DFT results

Within HSE06, the point defect Co_Ge in chalcopyrite ZnGeP2 (substituted fraction x = 1/8) (remark: doubtful) is found to have a calculated widest gap near the Fermi level of 0.593 eV. Experiment gives undoped ZnGeP2 (I-42d) a band gap of 2.0 eV (single crystal, absorption edge and electroreflectance).